Computed values

Zr6CI12 (space group R-3) was studied in HSE06, where its calculated smallest valence-to-conduction band separation at the same k-point equals 0.71 eV.
tetragonal La-Lu-Ir compound LaLu₇Ir₈ (space group P4/mmm, #123) was studied in r²SCAN, where its mean atomic volume equals 19.0 Å^3/atom.
Experimentally, LuAlO3 (perovskite, Pnma) has a density of 8.34 g/cm³ (single crystal). Within r²SCAN, rhombohedral LuAlO₃ (lutetium aluminum oxide) (space group R3c, #161) is found to have a theoretical density of 8.30 g cm⁻³, an energy above the lowest-energy combination of other phases of 60 meV per atom and a crystal binding energy relative to isolated atoms of 6.85 eV atom⁻¹.
hexagonal TlZr₃N₂ (thallium zirconium nitride) (space group P6₃/mmc, #194) was studied in r2SCAN+rVV10, where its calculated energy band gap equals 0.00 eV.
rhombohedral LiBiO₃ (lithium bismuth oxide) (space group R3̄, #148) was studied in r²SCAN, where its formation energy from the elements equals -1.29 eV atom⁻¹.
PtTe2 (space group P-3m1) was studied in r2SCAN+D4, where its calculated energy gap of a single layer in vacuum equals 0.80 eV.
Within r2SCAN+rVV10, orthorhombic Cu₂S₄SiTl₂ (space group Ccce, #68) is found to have a formation energy from the elements of -0.54 eV atom⁻¹.
The (001) surface of tetragonal CsNi₂P₂ (cesium nickel phosphide) (space group I4/mmm, #139) (alternative termination, non-spin-polarized) was studied in r2SCAN+rVV10, where its surface energy σ equals 0.79 J m⁻².
The (310) surface of cubic Y₃PbB (yttrium lead boride) (space group Pm3̄m, #221) was studied in r²SCAN, where its surface energy σ equals 1.33 J m⁻².
LiY2Os (space group Fm-3m) was studied in r2SCAN+rVV10, where its formation energy from the elements equals -0.17 eV atom⁻¹.
As measured, Ta3N5 (Cmcm) has a volume of 12.73 Å³/atom (diffraction) and a formation enthalpy of -849.8 kJ/mol (powder, high-temperature oxide melt drop solution calorimetry). orthorhombic Ta₃N₅ (tantalum nitride) (space group Cmcm, #63) (compare: mixture) was studied in LDA, where its DFT-LDA atomic volume equals 12.44 Å^3/atom and its LDA formation energy equals -1.346 eV atom⁻¹.
Within r2SCAN+rVV10, tetragonal TlTcO₄ (thallium technetium oxide) (space group I4₁/a, #88) is found to have a formation energy from the elements of -1.47 eV atom⁻¹.